{"compound": "CdZnSe2 (cadmium zinc selenide)", "space_group": "R3m, rhombohedral", "system": "Au at the Cd position (Au(Cd)), 1 in every 7 substituted", "method": "PBEsol", "calculated widest gap in the density of states around E_F [eV]": 0.234, "calculated E_LUMO − E_HOMO [eV]": 0.000, "measured": "undoped CdZnSe2 (alloy, F-43m): band gap 2.1 eV (experimental value quoted from Adachi's 2009 compilation)"}
{"compound": "AgCrSSe", "space_group": "R3m, rhombohedral", "system": "Sb at the Se position (Sb(Se)), 1 in every 7 substituted", "method": "PBE", "substitution energy [eV]": 1.6}
{"compound": "BiGaTa2Se8 (bismuth gallium tantalum selenide)", "space_group": "P2, monoclinic", "system": "2D sheet, number of layers: 2", "method": "optB88-vdW", "calculated VBM–CBM gap [eV]": 0.6}
{"compound": "alpha-PbO2-type SnO2", "space_group": "Pbcn, orthorhombic", "system": "(001) face, 5.3 Å thin film", "method": "LAK", "electron affinity [eV]": 6.2, "measured": "SnO2 (P42/mnm): electron affinity 5 eV"}
{"compound": "V-Mn-Co compound V2MnCo", "space_group": "P4/mmm, tetragonal", "method": "MACE-MPA-0 (machine-learned potential)", "remark": "without LO-TO splitting", "maximum zone-center phonon frequency (no LO-TO splitting) [cm⁻¹]": 296}
{"compound": "Ge2SnSiO8", "space_group": "P1, triclinic", "method": "PBEsol", "cell volume per atom [A^3/atom]": 17}
{"compound": "Cu4TiS4 (copper titanium sulfide)", "space_group": "I-42m, tetragonal", "system": "(001) face, 15.7 Å thin film", "method": "WC", "calculated VBM–CBM gap [eV]": 1.0}
{"compound": "rutile IrO2", "system": "(100) face, 6.8 Å thin film", "method": "MACE-MPA-0 (machine-learned potential)", "surface energy [J/m²]": 1.7}
{"compound": "Y2HfO5", "space_group": "Cmcm", "system": "(001) surface, 5.4 Å film", "method": "PBEsol", "remark": "doubtful: it includes the strain energy of another functional's geometry", "surface energy [J/m²]": 1.4}
{"compound": "GeSiO4", "space_group": "I41md", "system": "(110) surface, 6.5 Å film", "method": "PBE0", "IP [eV]": 10.1}
{"compound": "Mg2SnO4 (magnesium tin oxide)", "space_group": "Pbam, orthorhombic", "system": "(010) face, 14.7 Å thin film", "method": "rigid-ion Morse (force field)", "surface energy [J/m²]": 1.2}
{"compound": "Li2GaAlTe4 (lithium gallium aluminum telluride)", "space_group": "I-4, tetragonal", "system": "neutral Al-on-Ga antisite (Al(Ga)), vs. pure elements, 32 atoms/cell", "method": "PBE", "formation energy [eV]": -0.3}
{"compound": "MgCd2ZnS4", "space_group": "P3m1", "system": "neutral Zn vacancy, under +0.5% of biaxial strain in the (0001) plane, 32-atom cell", "method": "PBEsol", "remark": "doubtful: the moment doesn't fit the electron count, so bands are partly filled on this k-mesh", "total magnetization of the cell [Bohr magnetons]": 1.561, "largest local magnetic moment (spin contribution) [Bohr magnetons]": 0.258}
{"compound": "GaInAsSb", "space_group": "P3m1, trigonal", "system": "(11-20) face, 4.3 Å thin film", "method": "PBEsol", "surface energy [J/m²]": 0.4}
{"compound": "Mn3Co3Ge2 (manganese cobalt germanide)", "space_group": "Amm2, orthorhombic", "system": "Zn at the Ge position (Zn(Ge)) (site 2 of 2), with 12.5% zinc", "method": "PBE", "lattice parameter along the a axis [angstrom]": 4.151, "unit-cell edge length b [angstrom]": 5.191, "c-axis length [angstrom]": 8.759, "average distance from the dopant site to its 12 nearest neighbors [angstrom]": 2.571, "volumetric strain based on volume per atom [%]": 0.324}
{"compound": "Ag2S", "space_group": "Cmcm", "system": "N substituting for S, under -2.4% of biaxial strain in the (001) plane, 1 in 8", "method": "PET-OMat-S (machine-learned potential)", "remark": "doubtful: it relaxed to a cell whose proportions differ from the given one's by over 8%", "substitution energy [eV]": 2.7}